## Sc2Al3SiGe (P-1), +4.5% biaxial strain in the (001) plane
PET-OMat-S (machine-learned potential) results
volume: 18.7 Å³/atom

## HfTi$_{2}$N$_{3}$ (C2/m), +1% biaxial strain parallel to (010)
DFT (r2SCAN) results
lattice parameter along the a axis: 9.812 Å
unit-cell parameter b: 4.329 Å
unit-cell edge length c: 6.222 Å
crystallographic density D$_{x}$: 8.367 g/cm³
nearest-neighbor distance averaged over all atoms: 2.128 Å
shortest center-to-vertex distance in the Ti coordination polyhedron: 2.084 Å

## C$_{8}$H$_{8}$BrNO$_{2}$ (P2$_{1}$), [100], [010] shear strain component = +6.75%
r2SCAN+D3(BJ) results
energy relative to the unstrained structure: 0.786 meV per atom
σ$_{shear}$: 0.378 GPa

## Mo2GaC MAX phase (P63/mmc)
DFT-PBEsol results
average DOS within approximately ±0.2 eV of the Fermi level: 0.553 states/eV per atom

## P$_{13}$C$_{2}$ (R$\bar{3}$m)
DFT-PBEsol results
remark: without LO-TO splitting
highest optical phonon frequency at Γ: 625 1/cm

## GaVO$_{4}$ (gallium orthovanadate) (Cmcm), +0.75% [100] uniaxial strain
hybrid DFT (HSE06) results
volume: 11.6 Å³/atom

## Zr$_{2}$SC MAX phase
DFT (r2SCAN) results
calculated band gap: 0.00 eV
lab value: band gap 0 eV (211 MAX phase, hexagonal, metallic, no gap)

## KLi2IrH6 (P-3m1)
DFT (r2SCAN) results
volume: 13.5 Å³/atom